Simulation summary

When bulk AlSb (F-43m) is measured, the smallest direct gap is 2.22 eV (300 K, optical).
Q: What does GLLB-SC give for the (110) facet of cubic aluminum antimonide [F-43m] (17.5 Å slab)?
A: The calculated Eg^dir is 1.835 eV.

Measurements on Si3N4 (γ, spinel, Fd-3m) find a band gap of 5.05 eV.
Task: estimate the hybrid DFT (HSE06) result for β-silicon nitride.
Answer: calculated Eg^dir 6.036 eV

Q: What does DFT (PBE) give for monoclinic ordered Hf0.5Zr0.5O2 [P21]?
A: The calculated Eg^dir is 3.797 eV.

Task: estimate the DFT (r2SCAN) result for the (001) surface of NaBiF6 [Fm-3m] (8.6 Å film).
Answer: calculated Eg^dir 3.802 eV

Task: estimate the revTPSS result for the (11-20) surface of Mg4SSe3 [P-6m2] (11.1 Å film).
Answer: calculated Eg^dir 2.545 eV

Task: estimate the PBE+D3(BJ) result for a 2D sheet of monoclinic SnPtS2Se2 [C2/m] (1-layer slab).
Answer: calculated Eg^dir 1.186 eV

When bulk CdO (rock salt, Fm-3m) is measured, the smallest direct gap is 2.3 eV.
Q: What does rSCAN give for the (110) facet of zinc-blende cadmium oxide (7.2 Å slab)?
A: The calculated Eg^dir is 0.864 eV.

Q: What does DFT (r2SCAN) give for the (100) facet of tetragonal ordered Hf0.5Ti0.5O2 [I-4m2] (7.8 Å slab)?
A: The calculated Eg^dir is 3.817 eV.

As measured, bulk Ta2O5 (Amm2) has a band gap of 4.0 eV (powder, diffuse reflectance).
Q: What does vdW-DF give for the (010) facet of orthorhombic tantalum pentoxide [Pmmn] (13.0 Å slab)?
A: The calculated Eg^dir is 1.996 eV.

Task: estimate the DFT (PBEsol) result for the (11-20) facet of trigonal Ge3SSeTe [P3m1] (5.9 Å slab).
Answer: calculated Eg^dir 0.562 eV

Experiment gives MoO3 (orthorhombic alpha-MoO3, Pnma) a smallest direct gap of 3.2 eV (nanostructure, diffuse reflectance spectroscopy).
Q: What does HSE06@PBE give for molybdite (molybdenum trioxide)?
A: The calculated Eg^dir is 4.266 eV.

Q: What does HSE06@PBE give for the (11-20) facet of trigonal ordered Mg0.5Zn0.5Te [P3m1] (4.4 Å slab)?
A: The calculated Eg^dir is 3.606 eV.